Task: estimate the PBE result for bromine incorporated on the selenium sublattice (Br_{Se}) in Sn₂S₃Se (R3̄m) (site fraction 1/4).
Answer: computed widest gap near the Fermi level 0.795 eV and computed gap between filled and empty levels 0.000 eV

In the lab, V2O5 (Pmmn) shows a = 3.545, b = 11.498, c = 4.345 Å (diffraction, on the paper's own axes) and a density of 3.357 g/cm³.
Q: What does PBEsol give for alpha-V₂O₅?
A: The lattice constant a is 3.543 Å, the lattice constant b is 11.59 Å, the lattice constant c is 4.260 Å, the density is 3.454 g/cm³, the mean distance to the nearest neighbour is 1.696 Å and the shortest distance between two atoms is 1.590 Å.

Q: What does r2SCAN give for strontium incorporated on the scandium sublattice (Sr_{Sc}) in double perovskite Ba₂ScNbO₆ (Fm3̄m) (site fraction 1/4) (remark: doubtful: it includes the strain energy of another functional's geometry)?
A: The substitution energy is 6.24 eV.

Task: estimate the HSE06 result for Hg₂ZnS₂Se(112̄0) (P3m1) (d_slab = 6.2 Å).
Answer: ionization energy 6.26 eV

Task: estimate the PBE result for La₂SbBi(112̄0) (R3̄m) (d_slab = 9.2 Å) (remark: doubtful: it includes the strain energy of another functional's geometry).
Answer: surface energy 0.88 J/m2

Task: estimate the HSE06 result for the (11-20) surface of Ge3Si (P3m1) (11.9 Å film, hydrogen-capped).
Answer: computed band gap 1.55 eV

Task: estimate the PBE result for CoNiSi₂(110) (Pmm2) (d_slab = 6.6 Å).
Answer: density of states within about 0.2 eV of the Fermi level 0.593 states/eV per atom and spin polarisation near the Fermi level -3.05 %

Q: What does r2SCAN give for the (110) surface of thortveitite-type Mg2As2O7 (C2/m) (15.5 Å film) (remark: doubtful: the cells may differ in a second way, such as a distortion that only some of them made, so their differences needn't come from the stated change)?
A: The computed band gap is 3.73 eV.

Task: estimate the PET-MAD-S 1.6+D3(BJ) (machine-learned potential) result for Rb₈Se₃S (Pm3̄m).
Answer: volume 41.1 Å³/atom

Task: estimate the PBE result for anti-CdI2-type Ag₂F(112̄0) (d_slab = 5.9 Å) (remark: doubtful: it includes the strain energy of another functional's geometry).
Answer: surface energy 0.63 J/m2

When MnCoP (Pnma) is measured, the net moment is 1.01 μB/atom (from the magnetisation).
Task: estimate the PBEsol result for MnCoP (Pnma).
Answer: net magnetic moment 0.96 μB/atom

Q: What does rigid-ion Morse (force field) give for MgZn₅O₆ (C2)?
A: The lowest optical phonon at the zone centre (negative if imaginary) is 131.7 cm⁻¹.

Q: What does r²SCAN+D3(BJ) give for a free-standing 2D crystal of InGaTe₂ (P6₃mc) (1-layer-thick film)?
A: The computed smallest direct gap is 1.788 eV.

Task: estimate the r²SCAN+rVV10 result for Pt₂SSe₃ (Pm).
Answer: volume 20.7 Å³/atom

Experiment gives CoSbS (P213) a = 5.844 Å (ullmannite type, high-pressure modification, 298 K) and a density of 7.08 g/cm³ (ullmannite type, high-pressure modification, 298 K, X-ray density).
Q: What does PBEsol give for CoSbS (P2₁3)?
A: The lattice constant a is 5.754 Å, the density is 7.416 g/cm³, the mean distance to the nearest neighbour is 2.355 Å and the shortest distance between two atoms is 2.285 Å.

Q: What does optB88-vdW give for Zn₂Al₃(001) (Immm) (d_slab = 7.1 Å)?
A: The density of states within about 0.2 eV of the Fermi level is 0.486 states/eV per atom.

Task: estimate the PBE result for MgCdSn₂O₆ (R3).
Answer: lattice constant a 5.455 Å and lattice constant c 14.65 Å

Task: estimate the PBEsol result for the (001) surface of LaTiGe2 (Cmcm) (4.1 Å film).
Answer: surface energy 1.41 J/m2

Task: estimate the PBE result for zirconium incorporated on the hafnium sublattice (Zr_{Hf}) in Hf₂CrN₃ (P3̄m1) (with 12.5% zirconium).
Answer: density of states within about 0.4 eV of the Fermi level 0.325 states/eV per atom, spin polarisation near the Fermi level -9.37 %, net spin moment of the cell 8.01 μB and largest spin moment on one atom 1.878 μB

Q: What does HSE06@PBE give for the (10-10) surface of 2H-SiC (P63mc) (8.0 Å film, hydrogen-capped)?
A: The electron affinity is 1.59 eV.

Q: What does LDA give for the neutral indium vacancy (V_{In}) (next to 1 P and 3 Sb) in In₂PSb (P3m1) (36-atom cell, chemical potentials of the pure elements)?
A: The formation energy is 1.70 eV.

Q: What does PBE give for a free-standing 2D crystal of 1T-GeI₂ (1-layer-thick film)?
A: The electron affinity is 3.70 eV.

Q: What does PBEsol give for Sn₂GeSi₃N₈ (R3m)?
A: The elastic Debye temperature is 770.7 K.

Task: estimate the PBE result for Hf8AlGa3 (P422).
Answer: volume 20.0 Å³/atom

Q: What does PBE+D3(BJ) give for Ti₂N₂ClBr (Pmm2) (remark: doubtful)?
A: The hole mass (harmonic mean over directions) is 0.296 m_e.

Q: What does HSE03 give for a free-standing 2D crystal of In₂SeS (remark: doubtful)?
A: The ionization energy is 6.61 eV.

Q: What does PBE give for a thin film exposing the (001) face of Ni (roughly 9 angstroms thick)?
A: The density of states within about 0.2 eV of the Fermi level is 1.657 states/eV per atom, the spin polarisation near the Fermi level is -80.72 % and the largest spin moment on one atom is 0.782 μB.

Q: What does r2SCAN give for AgIr3 (Pm-3m)?
A: The density of states within about 0.4 eV of the Fermi level is 1.397 states/eV per atom.

Q: What does RPBE give for GeSiCSn (P3m1) (remark: doubtful: it includes the strain energy of another functional's geometry)?
A: The formation energy is 0.41 eV/atom.

Task: estimate the SCAN result for lanthanum incorporated on the strontium sublattice (La_{Sr}) in Sr₂TiNbO₆ (I4/m) (site fraction 1/6) (remark: doubtful: it includes the strain energy of another functional's geometry).
Answer: substitution energy -0.09 eV

Task: estimate the PBE result for a neutral Sb-on-As antisite in InAlAsSb (R3m) (28-atom cell).
Answer: mean outward shift of the defect site's first shell of neighbours 0.138 Å and largest shift of a host atom 0.164 Å

Task: estimate the PBEsol result for In substituting for Sn in Sn2GeSiO8 (Cmmm) (1 in 4).
Answer: substitution energy 2.09 eV